First-principles data

rVV10 gives C10H14O4Pt (P-1, No. 2) (biaxially strained by -1.6% in the (001) plane) (remark: doubtful) a hole mass (harmonic mean over directions) of 2.023 m_e. PET-OMat-S (machine-learned potential) gives La3Pd2Ge2 (Immm) a lowest optical phonon at the zone centre (negative if imaginary) of 28.14 cm⁻¹. DD-r2SCANH predicts that Cl3F (Cmc21, No. 36) has a calculated band gap of 6.56 eV. DFT-PBEsol gives Ca2TaO3 (Immm, No. 71) (under 12 GPa) a density of states within about 0.2 eV of the Fermi level of 0.345 states/eV per atom. HSE06+D3(BJ) gives C4H8N10S8 (P-1, No. 2) a lowest optical phonon at the zone centre (negative if imaginary) of 42.11 cm⁻¹. DFT-PBEsol predicts that TiTa4Re5 (P4/mmm, No. 123) has a formation energy of -0.41 eV per atom. MACE-MPA-0 (machine-learned potential) predicts that PbSrAsSbO6 (F-43m, No. 216) has a formation energy of -1.65 eV per atom. DFT-PBEsol gives Pd2Ag3 (R-3m, No. 166) a formation energy of -0.05 eV per atom. PET-OMat-S (machine-learned potential) gives CaTiIrAl (F-43m, No. 216) (remark: without LO-TO splitting) a highest zone-center phonon of 314 cm⁻¹. DFT-PBEsol predicts that AgAuGa2Se4 (I-4, No. 82) (under uniaxial strain of +2.25% in the [100] direction) has a volume of 24.5 Å³ per atom. DFT-HSE06 predicts that Sm2MnIr2 (C2/m) has a density of states within about 0.4 eV of the Fermi level of 0.653 states/eV per atom, a spin polarisation near the Fermi level of 37.94 % and a largest spin moment on one atom of 5.212 μB. DFT-PBEsol gives Pd4SnSb (P4mm, No. 99) a formation energy of -0.46 eV per atom. revTPSS gives SnMoSe4 (C2/m, No. 12) a density of states within about 0.2 eV of the Fermi level of 0.616 states/eV per atom. r2SCAN+D3(BJ) gives C4H12Si (Pnma) (at 4 GPa) a volume of 7.1 Å³ per atom. DFT-PBEsol predicts that zinc-blende CdSe (F-43m) (remark: doubtful: it includes the strain energy of another functional's geometry) has an energy relative to the NiAs type structure of -123.4 meV/atom. DFT (LDA) predicts that Pd8SbP2 (C2/m, No. 12) ((100) in-plane biaxial strain of +1.5%, no out-of-plane cell relaxation) has a density of states within about 0.4 eV of the Fermi level of 0.422 states/eV per atom. PET-MAD-S 1.6 (machine-learned potential) gives RbKPb2Sb2 (P3m1, No. 156) a lowest optical phonon at the zone centre (negative if imaginary) of 30.37 cm⁻¹. HSE06+D3 gives alpha-N (Pa-3, No. 205) (under 8 GPa) a calculated smallest direct gap of 8.620 eV. Experiment gives N2 (Pa-3) an optical gap of 8.5 eV (film, 6 K, VUV absorption). DFT-HSE06 predicts that Sc3CoGa3Ge2 (P-62m) has a formation energy of -0.70 eV per atom. DFT-r2SCAN predicts that Cd4Sn2STe5 (P3m1, No. 156) (remark: without LO-TO splitting) has a highest zone-center phonon of 184 cm⁻¹. DFT-PBEsol predicts that SrTlO6I (P312, No. 149) has an elastic constant C33 of 84.20 GPa, an elastic constant C44 of 34.39 GPa, a Poisson's ratio (Hill average) of 0.318, a longitudinal speed of sound in a polycrystal of 4.520 km/s, a transverse speed of sound in a polycrystal of 2.335 km/s and an elastic Debye temperature of 313.6 K. EAM (force field) gives AuNi5 (C2/m) (at 16 GPa) a volume of 11.0 Å³ per atom. rev-vdW-DF2 gives HfSnPtS6 (P3m1, No. 156) (cell parameters taken from HfSnPtSe6) a hole mass (harmonic mean over directions) of 1.948 m_e. SevenNet-l3i5 (machine-learned potential) predicts that LaNi2In (Amm2, No. 38) has a bulk modulus of 83 GPa. DFT-PBEsol predicts that Mg3CuO4 (R-3m) has a magnetic moment of 0.12 μB per atom. DFT-HSE06 gives MgPb3Se2Te2 (R3m) (-3% biaxial strain in the (10-10) plane) a calculated smallest direct gap of 1.090 eV, an energy relative to the unstrained cell of 12.71 meV/atom and a mean in-plane stress, positive in tension of -1.993 GPa. DFT-PBEsol predicts that MnPt2Pd8 (C2/m, No. 12) (opposite spins on successive (010) layers) has a magnetic moment of 0.00 μB per atom. DFT-PBEsol predicts that CrSn2 (P6222, No. 180) (biaxially strained by +1.5% in the (0001) plane) has a strain normal to the (0001) plane of -0.722 %. Stillinger-Weber (force field) gives Cd2Zn2SeTe3 (Fmm2) a volume of 29.5 Å³ per atom. DFT-HSE06 gives Zr2Ti2Ag (Cmmm) a calculated band gap of 0.00 eV. DFT-PBEsol gives GdCo2Ge2 (I4/mmm) (+1.5% shear strain between [001] and [100]) (remark: doubtful: the result may have an error that comes from the set-up or the analysis) a largest spin moment on one atom of 7.029 μB. DFT-r2SCAN predicts that Ta6CAs5 (Amm2, No. 38) has a density of 11.79 g/cm³, a mean distance to the nearest neighbour of 2.356 Å, a lattice constant a of 6.828 Å, a lattice constant b of 8.481 Å, a lattice constant c of 7.161 Å and a mean distance from the As site to its 5 nearest neighbours of 2.619 Å.